Within r2SCAN meta-GGA, La2Pd6B (space group P4/mmm, tetragonal) is found to have a current spin polarization P (majority minus minority) of 0.0 %, a smallest unscreened plasma frequency for any polarisation direction of 1.89 eV, a maximum directional plasma frequency ωp,max of 3.85 eV, a resistivity–mean free path product of 19.9 10⁻¹⁶ Ω m², a ρ × λ (best axis) of 14.8 10⁻¹⁶ Ω m² and a product of bulk resistivity and mean free path along the least favourable axis of 62.2 10⁻¹⁶ Ω m².
Within r2SCAN meta-GGA, K2NbSbO6 (space group I4/mmm, tetragonal) is found to have a crystallographic density Dx of 5.13 g/cm^3, an E_hull (compound itself excluded from the hull) of 22 meV per atom and a cohesion energy of 5.03 eV/atom.
sodium antimony disulfide (space group R-3m, rhombohedral) was studied in r2SCAN, averaged at 300 K, where its average hole effective mass equals 1.04 mₑ.
Tl5SbO5 (space group Cmc21, orthorhombic) was studied in r2SCAN meta-GGA, where its largest principal effective mass of holes equals 3.38 mₑ, its VB1–VB2 splitting at the VBM equals 0.32 eV, its closest approach in energy of the next band to the lowest conduction band in the vicinity of the CBM equals 0.04 eV, its minimum energy spacing between the highest and second-highest valence bands near the band edge equals 0.00 eV, its absolute CBM offset between spin channels equals 0.00 eV and its energy separation between the VBM and the opposite-spin valence band edge equals 0.00 eV.
Within HSE06 hybrid DFT, xenotime-type scandium arsenate is found to have an enthalpy of formation of -2.36 eV/atom.
Within HSE06, on the structure from r2SCAN, of the electrons alone, at long wavelengths, ScOF (space group Pca21) is found to have a birefringence at the HSE06 level of 0.161 and a refractive index n (HSE06) of 1.821.
ScIr2In (space group Fm-3m) was studied in r2SCAN meta-GGA, where its crystallographic density Dx equals 13.68 g/cm^3, its E_hull (compound itself excluded from the hull) equals -20 meV per atom, its cohesion energy equals 5.90 eV/atom and its total density of states (TDOS) at EF equals 0.11 per eV per atom.
Within linear response in PBEsol, CuAl2-type Zr2Rh is found to have a λ of 1.62.
Within r2SCAN+rVV10, harmonic, K2Zn3SnAs4 (space group Cm, monoclinic) is found to have a highest phonon frequency calculated with r2SCAN of 260 cm⁻¹, a most negative vibrational frequency with the r2SCAN meta-GGA (0 if all frequencies are real) of 0 cm⁻¹, a lowest zone-center optical phonon frequency from r2SCAN (imaginary modes shown as negative) of 44 cm⁻¹, an average vibrational frequency of Sn (r2SCAN) of 132 cm⁻¹, a one-dimensional root-mean-square displacement of tin at 0 K from r2SCAN of 0.0395 angstrom and a r²SCAN average force constant of tin of 156 N/m.
BGO (space group I-43d, cubic) was studied in r2SCAN meta-GGA, where its atomic volume equals 15.4 Å^3/atom. Experiment gives it a volume of 15.34 Å³/atom (diffraction).
KTlCl2 (space group Fm-3m, cubic) was studied in r2SCAN, of the electrons alone, at long wavelengths, where its index of refraction equals 1.882 and its optical anisotropy Δn equals 0.000.
CsAuI2 (space group Pnma, orthorhombic) was studied in r2SCAN+rVV10, where its computed smallest valence-to-conduction band separation at the same k-point equals 2.97 eV.
SrMgSbH (space group P3m1) was studied in r2SCAN meta-GGA (remark: without LO-TO splitting), where its highest phonon wavenumber at q = 0 (without LO–TO splitting) equals 1074 cm⁻¹.
NiZnGe (space group F-43m) was studied in r2SCAN meta-GGA, where its α_sol (flat surface) equals 28 %, its plasmonic figure of merit −ε′/ε″ at 633 nm equals 0.58, its R(633 nm) equals 55 %, its visible light transmittance of a film 10 nm thick equals 40 %, its difference in reflectivity between polarization directions at a wavelength of 633 nm equals 0 points and its intermediate principal plasma energy normalized to the largest equals 1.
YRuSi3 (space group I4mm) was studied in PBEsol, quasi-harmonic to first order, where its mean linear thermal expansivity at 300 K calculated with the PBEsol functional equals 9.1 ppm/K, its average linear thermal expansion coefficient from 300 to 1000 K calculated with PBEsol equals 9.8 ppm/K, its average Grüneisen parameter at 300 K (PBEsol) equals 1.59 and its (∂P/∂T)_V at 300 K from PBEsol equals 3.52 MPa/K.
Within derived from a calculation of effective masses (r2SCAN on HSE06+D3's structure, without spin-orbit coupling), Lu2CBr2 (space group R-3m, rhombohedral) is found to have a limited electron density-of-states effective mass (r2SCAN) of 1.23 mₑ.